Simulation summary

BrNTa (Cmmm, No. 65) | DFT (PBE) | volume per atom 17.5 Å3/atom
SrCaGa2H2F8 (I4/mmm), +1% biaxial strain in the (100) plane | PET-OMat-S (machine-learned potential) | volume per atom 14.1 Å3/atom
Al2InGa3Sb6 (P31m), -2.4% biaxial strain in the (0001) plane | MACE-MPA-0 (machine-learned potential) | volume per atom 29.7 Å3/atom
Cu-Cd compound CuCd (Pm-3m, No. 221) | PET-OMat-S (machine-learned potential) | volume per atom 16.3 Å3/atom
bismuth vanadium oxide BiVO4 (Cmmm, No. 65) | DFT (PBEsol) | volume per atom 12.7 Å3/atom; vs measured: BiVO4 (Pbcn): volume 13.46 Å³/atom (diffraction)
wurtzite CSi | rSCAN | volume per atom 10.3 Å3/atom; vs measured: volume 10.34 Å³/atom (diffraction)
lanthanum yttrium phosphide LaYP2 (P4/mmm, No. 123) | DFT (LDA) | volume per atom 23.9 Å3/atom
hcp Al (P63/mmc, No. 194) | MEAM (force field) | volume per atom 16.7 Å3/atom; vs measured: Al (Fm-3m): volume 16.60 Å³/atom (diffraction)
cobalt nickel cadmium carbide Co3Ni3Cd2C2 (P4mm, No. 99) | PET-OMat-S (machine-learned potential) | volume per atom 11.4 Å3/atom
calcium aluminum hafnium oxide CaAl2HfO6 (R32, No. 155), at 9 GPa | DFT (PBEsol) | volume per atom 9.4 Å3/atom
niobium carbide NbC (P63/mmc, No. 194) | DFT (LDA) | volume per atom 10.9 Å3/atom; vs measured: NbC (Fm-3m): volume 11.16 Å³/atom (diffraction)
bismuth gold copper sulfide Bi2AuCuS4 (Pm, No. 6), +1.5% biaxial strain in the (001) plane | DFT (PBEsol) | volume per atom 22.6 Å3/atom
GeSi2C2Sn (Imm2) | LAK | volume per atom 15.5 Å3/atom
PaIr3 (Pm-3m) | DFT (PBEsol) | volume per atom 16.5 Å3/atom; vs measured: volume 16.57 Å³/atom (diffraction)
Ge3Sc2Se3Te3 (C2/m, No. 12) | PET-OMat-S (machine-learned potential) | volume per atom 26.3 Å3/atom
chromium nitride CrN (P-6m2, No. 187) | DFT (PBE) | volume per atom 8.1 Å3/atom; vs measured: CrN (Fm-3m): volume 8.92 Å³/atom (diffraction)
MgZnSe2 (P-4m2) | PET-OMAD-S (machine-learned potential) | volume per atom 24.2 Å3/atom
Ta-Nb-Co compound Ta2NbCo9 (P4/mmm, No. 123), +0.75% uniaxial strain along [110] | DFT (PBE) | volume per atom 12.1 Å3/atom
BaO6SnSrTi (I-4, No. 82) | rigid-ion Morse (force field) (remark: doubtful) | volume per atom 13.1 Å3/atom
ordered Hf0.4Zr0.6O2 (I4/mmm, No. 139), -0.5% biaxial strain in the (001) plane | MACE-MPA-0 (machine-learned potential) | volume per atom 11.1 Å3/atom
lithium silver chloride Li2AgCl3 (Immm, No. 71), +0.8% biaxial strain in the (100) plane | MACE-MPA-0+D3(BJ) (machine-learned potential) | volume per atom 18.3 Å3/atom
PbZn4Se5 (R3m) | PET-OMAD-S+D3(BJ) (machine-learned potential) | volume per atom 24.0 Å3/atom
ordered CuAlSe1.5Te0.5 (C2, No. 5), -0.8% uniaxial strain along [100] | DFT (PBE) | volume per atom 23.6 Å3/atom
Ta-Ti-Ru compound Ta5Ti2Ru7 (P4/mmm, No. 123), -0.75% biaxial strain in the (001) plane | PET-OMat-S (machine-learned potential) | volume per atom 15.5 Å3/atom